Simulation summary

formula  space group  case  method  theoretical band gap Eg [eV]  experiment
GeBiTe₃  R-3  -  rMGGAC  1.18  -
Ti₄AuAsO₂  P-6m2  -  r2SCAN+rVV10  0.00  -
Ga2AlN3  P3m1  +3% uniaxial strain along [0001], other dimensions held  HSE06  3.30  Ga2AlN3 (alloy, P63mc): band gap = 4.09 eV (film, photoluminescence peak)
ZrNbSn₂Sb₂  P4mm  -  rev-vdW-DF2  0.00  -
HgBiP  P3m1  on the lattice of HgSbP  HSEsol  0.00  -
Pd₂Au₂Sn  I4/mmm  -  r2SCAN+SOC  0.00  -
K₂AgYI₆  R3  -  GW (G0W0 from r2SCAN)  4.49  -
HgHBr  P1  -  HSE06+D3(BJ)  2.83  -
Ba₂Rh  Fm-3m  on the lattice of Sr2Rh  HSE06  0.00  -
Nb₇Au  P4/mmm  at 8 GPa  LDA (VWN)  0.00  -
Ca₂MgSbBi  Cmc2₁  -  DD-PBE0  0.78  -
V₃Ag  Pm-3n  -  HSE06  0.00  -